rock-salt hafnium nitride in No. 225
functional: r2SCAN meta-GGA
volume: 11.5 Å³ per atom
expt.: volume 11.53 Å³/atom (diffraction)

tetragonal LiCu4PBi2 in No. 123
functional: PET-MAD-S 1.6 (machine-learned potential)
elastic constant C11: 49.14 GPa
elastic constant C12: 30.85 GPa
elastic constant C13: 40.67 GPa
elastic constant C33: 99.07 GPa
elastic constant C44: -20.90 GPa

ferroelectric orthorhombic hafnium oxide
functional: DFT-LDA
calculated band gap: 4.29 eV
expt.: HfO2 (phase not stated): band gap 5.6 eV

trigonal Ta3Ti3C4 in No. 156
functional: DFT (PBE)
density of states within about 0.2 eV of the Fermi level: 0.606 states/eV per atom
spin polarisation near the Fermi level: 9.64 %
largest spin moment on one atom: 0.331 μB

monoclinic HfTi2V3N6 in No. 12, -2% axial strain in the [001] direction
functional: r2SCAN meta-GGA
longest distance from Ti to its first shell of neighbours: 2.135 Å
mean transverse strain: 0.412 %

orthorhombic sodium hydroxide in No. 57, ε_biax = +1.5% in the (010) plane
functional: DFT-LDA
remark: doubtful: it relaxed to a cell whose proportions differ from the given one's by over 8%
hole mass (harmonic mean over directions): 1.296 m_e
mean in-plane stress, positive in tension: 1.205 GPa

tetragonal K2MgH4 in No. 139, ε_biax = +3.6% in the (001) plane
functional: AM05
lowest optical phonon at the zone centre (negative if imaginary): 98.23 cm⁻¹
mean electronic relative permittivity: 3.208
long-wavelength refractive index (mean over directions): 1.791
birefringence (extraordinary less ordinary index): -0.060

cubic Ag2Cu3Se4 in No. 215, ε_biax = -0.8% in the (001) plane
functional: SevenNet-l3i5 (machine-learned potential)
volume: 22.1 Å³ per atom

tetragonal RbZn4As3 in No. 123, +0.8% axial strain in the [110] direction
functional: PBEsol+D3(BJ)
volume: 20.6 Å³ per atom
expt.: unstrained RbZn4As3 (P4/mmm): volume 22.52 Å³/atom (200 K, diffraction)

Ga2AlPAs2 in P3m1
functional: HSE06 hybrid DFT
calculated band gap: 1.93 eV

β-lithium phosphate, +1.6% axial strain in the [001] direction
functional: DFT (PBE)
longest distance from Li to its first shell of neighbours: 2.034 Å
mean transverse strain: -0.315 %

YGaAlN3 in Cm, +1.5% uniaxial strain along [100]
functional: MACE-MPA-0 (machine-learned potential)
energy relative to the unstrained cell: 1.501 meV/atom
uniaxial stress, positive in tension: 2.466 GPa

Hf2SSe2Te in P3m1, +2.25% shear strain between [11-20] and [0001]
functional: r2SCAN+D3(BJ)
mean distance to the nearest neighbour: 2.659 Å
shortest distance from Hf to its first shell of neighbours: 2.558 Å
longest distance from Hf to its first shell of neighbours: 2.869 Å

trigonal ZrTiS4 in No. 164, shear strain of +1.8% between the [0001] and [1-100] directions
functional: PBE+D3(BJ)
remark: without LO-TO splitting
top optical phonon: 368 cm⁻¹

tetragonal LiMnAs in No. 129
functional: DFT (PBEsol)
remark: doubtful
density of states within about 0.2 eV of the Fermi level: 0.365 states/eV per atom

monoclinic SrAg4PbO4 in No. 5, ε_biax = -3% in the (010) plane
functional: DFT (PBE)
lattice constant a: 8.659 Å
lattice constant b: 9.445 Å
lattice constant c: 6.219 Å
density: 6.950 g/cm³
mean distance to the nearest neighbour: 2.125 Å
shortest distance from Ag to its first shell of neighbours: 2.062 Å

hexagonal La4N2O3 in No. 187
functional: DFT (PBE)
volume: 18.4 Å³ per atom

trigonal C5Si in No. 156
functional: Tersoff (force field)
remark: doubtful: it relaxed to a cell whose proportions differ from the given one's by over 8%
volume: 8.4 Å³ per atom

monoclinic HfZrTi2O8 in No. 12
functional: r2SCAN meta-GGA
volume: 10.3 Å³ per atom

triclinic FeCoC2O6 in No. 2
functional: PBE+U
lattice constant a: 4.711 Å
lattice constant b: 4.734 Å
lattice constant c: 5.795 Å

CaMg2PBi in P3m1, +3.6% biaxial strain in the (11-20) plane, other dimensions held
functional: DFT (PBEsol)
remark: doubtful: the gap is so narrow that the bands may be inverted
mean electron mass: 0.09 electron masses

monoclinic AuGaSe2 in No. 12, constrained to the AuGaS2 lattice
functional: DFT (PBE)
mean distance to the nearest neighbour: 2.553 Å
mean distance from the Se site to its 5 nearest neighbours: 2.567 Å

orthorhombic ScNbH2 in No. 47, +0.8% axial strain in the [100] direction
functional: r2SCAN meta-GGA
density of states within about 0.2 eV of the Fermi level: 0.386 states/eV per atom
energy relative to the unstrained cell: 0.480 meV/atom
uniaxial stress, positive in tension: 1.740 GPa

orthorhombic RuVO4 in No. 65
functional: SCAN
remark: doubtful: it includes the strain energy of another functional's geometry
energy of formation: -1.90 eV per atom

LaInSeTe in R3m
functional: MACE-MPA-0 (machine-learned potential)
lowest optical phonon at the zone centre (negative if imaginary): 48.03 cm⁻¹

InScSe3 in R-3c
functional: DFT (PBE)
hole mass (harmonic mean over directions): 0.330 m_e

Cd2SSe in P3m1, -4.5% biaxial strain in the (0001) plane
functional: HSE06@PBE
calculated band gap: 1.41 eV

trigonal Si2CGe in No. 156, under 6 GPa
functional: rev-vdW-DF2
density of states within about 0.2 eV of the Fermi level: 0.264 states/eV per atom
mean Fermi velocity: 6.325 10⁵ m/s

hexagonal ZrTiWC in No. 187
functional: PET-OMat-S (machine-learned potential)
volume: 15.0 Å³ per atom

tetragonal CoFeSe2 in No. 115
functional: rev-vdW-DF2
density: 6.323 g/cm³
mean distance to the nearest neighbour: 2.297 Å
lattice constant a: 3.645 Å
lattice constant c: 5.392 Å
mean distance from the Co site to its 8 nearest neighbours: 2.437 Å

NaYF4 in R-3m, on the lattice of NaInF4
functional: DFT-LDA
bulk modulus: 93 GPa

Ba2MnSnO6 in P-3m1, -1% uniaxial strain along [0001]
functional: MACE-MPA-0 (machine-learned potential)
energy relative to the unstrained cell: 0.964 meV/atom
uniaxial stress, positive in tension: -1.988 GPa